Calculated properties

Task: estimate the hybrid DFT (HSE06) result for Zr2RuSi2 (Immm) (+1% uniaxial strain along [001], other dimensions held).
Answer: density of states within about 0.2 eV of the Fermi level 0.428 states/eV per atom, energy relative to the unstrained cell 1.680 meV/atom and uniaxial stress, positive in tension 3.270 GPa

Task: estimate the DFT (PBEsol) result for delafossite PdCoO2 (R-3m) (+1.5% uniaxial strain along [0001], other dimensions held).
Answer: density of states within about 0.2 eV of the Fermi level 0.187 states/eV per atom, mean Fermi velocity 4.653 10⁵ m/s, Drude plasma energy (mean over directions) 3.430 eV, Drude plasma energy (in the basal plane) 4.189 eV, resistivity times mean free path, ρλ (mean over directions) 22.70 10⁻¹⁶ Ω m² and resistivity times mean free path, ρλ (in the basal plane) 15.25 10⁻¹⁶ Ω m²
Experimentally, unstrained PdCoO2 (R-3m) has a plasma energy of 4.09 eV (single crystal, in the basal plane, Drude fit to the optical conductivity).

Task: estimate the DFT (LDA) result for TaRuAl (I4mm) (on the lattice of MoRuAl).
Answer: density of states within about 0.2 eV of the Fermi level 0.627 states/eV per atom and mean Fermi velocity 3.150 10⁵ m/s

Q: What does WC give for Zr2N2Te (P63/mmc) (pressure: 10 GPa)?
A: The density of states within about 0.2 eV of the Fermi level is 0.095 states/eV per atom.

Task: estimate the GFN1-xTB (tight binding) result for 1T-titanium disulphide (P-3m1) ([11-20]–[1-100] shear strain: +2.25%).
Answer: density of states within about 0.2 eV of the Fermi level 1.662 states/eV per atom, mean Fermi velocity 0.492 10⁵ m/s, energy relative to the unstrained cell 1.248 meV/atom and shear stress 1.021 GPa

Task: estimate the optB86b-vdW result for ZrNi2Si2 (I4/mmm) (-2.25% biaxial strain in the (110) plane, other dimensions held).
Answer: density of states within about 0.2 eV of the Fermi level 0.552 states/eV per atom, energy relative to the unstrained cell 19.60 meV/atom and mean in-plane stress, positive in tension -10.67 GPa

Q: What does DFT (LDA) give for Hg2PtCu3 (P-3m1)?
A: The density of states within about 0.2 eV of the Fermi level is 0.326 states/eV per atom.

Q: What does r²SCAN+SOC give for CaMgAu2 (P4/mmm) ([100]–[001] shear strain: +2.4%)?
A: The density of states within about 0.2 eV of the Fermi level is 0.355 states/eV per atom, the mean Fermi velocity is 8.744 10⁵ m/s, the energy relative to the unstrained cell is 1.158 meV/atom and the shear stress is 0.762 GPa.

Q: What does hybrid DFT (HSE06) give for B19 MoRh (+2.4% [010] uniaxial strain)?
A: The density of states within about 0.2 eV of the Fermi level is 0.614 states/eV per atom, the mean Fermi velocity is 6.024 10⁵ m/s and the uniaxial stress, positive in tension is 10.56 GPa.

Task: estimate the r²SCAN+SOC result for Hf2Zr2CN3 (Cmmm).
Answer: density of states within about 0.2 eV of the Fermi level 0.248 states/eV per atom

Q: What does r²SCAN+D3(BJ)-ATM give for TiMoCu2 (Imm2) (with the lattice vectors of TiMoAl2)?
A: The density of states within about 0.2 eV of the Fermi level is 1.176 states/eV per atom and the mean Fermi velocity is 1.785 10⁵ m/s.

Q: What does hybrid DFT (HSE06) give for BaZnAgSnGe (Imm2)?
A: The density of states within about 0.2 eV of the Fermi level is 0.262 states/eV per atom.

Task: estimate the hybrid DFT (HSE06) result for MgNiCuZn (F-43m) (at 2.5 GPa).
Answer: density of states within about 0.2 eV of the Fermi level 0.311 states/eV per atom and mean Fermi velocity 10.57 10⁵ m/s

Q: What does TPSS give for AuSn2 (Pnnm) ((010) biaxial strain, ε∥ = +4.5%, ε⊥ = 0)?
A: The density of states within about 0.2 eV of the Fermi level is 0.491 states/eV per atom.

Q: What does DFT (LDA) give for MnFeZn4 (P4/mmm) (+0.8% [100] uniaxial strain)?
A: The density of states within about 0.2 eV of the Fermi level is 0.569 states/eV per atom, the spin polarisation near the Fermi level is -24.56 % and the largest spin moment on one atom is 2.774 μB.

Task: estimate the SCAN+rVV10 result for CaZnAl (P4/nmm).
Answer: density of states within about 0.2 eV of the Fermi level 0.424 states/eV per atom